Simulation summary

DFT-r2SCAN run on orthorhombic Ti2SiGeO8 (Immm) finished: directional harmonic mean hole mass ⟨1/mh*⟩⁻¹ = 1.681 m_e
DFT-PBE run on orthorhombic AlIn3N2As2 (Cmm2) finished: mean density of states in a window of roughly ±0.2 eV centred on EF = 0.182 states/eV per atom
DFT-r2SCAN run on rock-salt VN (Fm-3m), at the lattice parameters of VC (remark: without LO-TO splitting) finished: maximum zone-center phonon frequency (no LO-TO splitting) = 340 cm⁻¹
DFT-PBEsol run on cubic AlRbO2 (Fd-3m) finished: volume per atom = 16.3 Å^3/atom; vs experiment: volume 15.47 Å³/atom (diffraction)
DFT-PBEsol run on orthorhombic AlIn2P2As (Imm2), -3% uniaxial strain parallel to [010] finished: volume per atom = 24.1 Å^3/atom
DFT-PBEsol run on hexagonal GaPtMn (P63/mmc), -0.5% uniaxial strain parallel to [1-100] finished: volume per atom = 14.2 Å^3/atom; vs experiment: unstrained GaPtMn (P63/mmc): volume 15.08 Å³/atom (diffraction)
DFT-PBE run on rhombohedral CaBaF4 (R-3m), at the lattice parameters of SrCaF4 (remark: doubtful) finished: directional harmonic mean hole mass ⟨1/mh*⟩⁻¹ = 4.375 m_e
MACE-MPA-0 (machine-learned potential) run on monoclinic Bi2AlGa (Cm) (remark: without LO-TO splitting) finished: maximum zone-center phonon frequency (no LO-TO splitting) = 246 cm⁻¹
DFT-PBE run on AgZr2 (Cmcm) finished: mean density of states in a window of roughly ±0.4 eV centred on EF = 1.136 states/eV per atom, relative energy vs. I4/mmm ordering = 129.2 meV/atom
DFT-PBE run on rhombohedral SnSi3 (R3m) finished: second-order elastic constant C33 = 150.1 GPa, second-order elastic constant C44 = 41.62 GPa
DFT-r2SCAN run on orthorhombic Sn3Sb (Pmmm) finished: volume per atom = 28.7 Å^3/atom
HSE06@PBE run on tetragonal TaYO4 (P-4m2) finished: computed electronic band gap = 4.37 eV; vs experiment: TaYO4 (P2/c): optical gap 5.1 eV (at an unstated temperature, from absorption and luminescence, on a powder)
DFT-PBEsol run on rhombohedral PbSi7 (R3m) finished: volume per atom = 22.0 Å^3/atom
revPBE+D3(BJ) run on cubic AgTe3 (Im-3m) (remark: doubtful) finished: mean density of states in a window of roughly ±0.2 eV centred on EF = 0.413 states/eV per atom, avg. Fermi velocity vF = 8.104 10⁵ m/s
DFT-PBE run on hexagonal BaTiO3 (P63/mmc), -1% uniaxial strain along [0001] finished: conduction-band effective mass = 0.69 m_e; vs experiment: BaTiO3 (P4mm): electron mass 6.5 m_e (n-type)
DFT-r2SCAN run on rhombohedral Al2Ta5C3 (R-3m) (remark: doubtful: it includes the strain energy of another functional's geometry) finished: E_f = -0.65 eV per atom
DFT-PBEsol run on W5Co (Cmmm), at 5 GPa finished: first-shell W bond distance (max.) = 3.152 Å, relative volume variation = -1.604 %
PBE+U run on rutile NiF2, +1.6% uniaxial strain parallel to [110] finished: magnetic moment per atom = 0.00 μ_B/atom
PET-OMat-S (machine-learned potential) run on SnSb2Te4, free-standing 2D crystal, biaxially strained in plane by +0.8% (remark: without LO-TO splitting) finished: maximum zone-center phonon frequency (no LO-TO splitting) = 156 cm⁻¹
PET-OMAD-S (machine-learned potential) run on orthorhombic TiHf3C4 (Pmmm) finished: volume per atom = 11.7 Å^3/atom
DFT-PBEsol run on tetragonal PtCoMn (I4mm) finished: mass per unit volume = 13.58 g/cc
SevenNet-0 (machine-learned potential) run on rutile SnO2 (P42/mnm), -2% biaxial strain in the (110) plane finished: volume per atom = 12.2 Å^3/atom; vs experiment: unstrained SnO2 (P42/mnm): volume 11.92 Å³/atom (diffraction)
DFT-PBE run on rhombohedral CaBaF2Cl2 (R-3m), under 4 GPa pressure finished: volume per atom = 22.2 Å^3/atom
DFT-r2SCAN run on trigonal NbWHfC3 (P3m1) finished: mean density of states in a window of roughly ±0.2 eV centred on EF = 0.339 states/eV per atom
DFT-PBE run on B2 TiCo (Pm-3m) finished: bulk modulus = 163 GPa; vs experiment: bulk modulus 154 GPa
DFT-PBE run on CuCo2 (P-6m2) finished: magnetic moment per atom = 1.09 μ_B/atom
DFT-r2SCAN run on monoclinic NiPd (C2/m) (remark: doubtful: it includes the strain energy of another functional's geometry) finished: E_f = 0.02 eV per atom
DFT-PBE run on monoclinic Ga4P3As (Cm) finished: volume per atom = 21.6 Å^3/atom
DFT-PBEsol run on orthorhombic Ti3ZrSi4 (Pmmm), +2% uniaxial strain parallel to [100] finished: volume per atom = 15.0 Å^3/atom
PW91 run on Ge2MoCrTe6, free-standing 2D crystal, εyy = +2%, other strain components zero, y in-plane and ⊥ shortest lattice vector finished: ionisation energy = 5.17 eV
DFT-PBE run on monoclinic Al2GaInO6 (Cm), biaxially strained by +0.5% in the (001) plane finished: directional harmonic mean hole mass ⟨1/mh*⟩⁻¹ = 5.098 m_e, elastic strain energy = 0.313 meV/atom, average in-plane stress (σxx + σyy)/2 (tensile > 0) = 1.170 GPa
SevenNet-0 (machine-learned potential) run on Nb6CN2 (P312) finished: E_f = -0.74 eV per atom